orthorhombic palladium disulfide
functional: r²SCAN+rVV10
calculated energy gap: 0.07 eV
expt.: band gap 0.8 eV (powder, upper end of quoted experimental range 0.7-0.8 eV)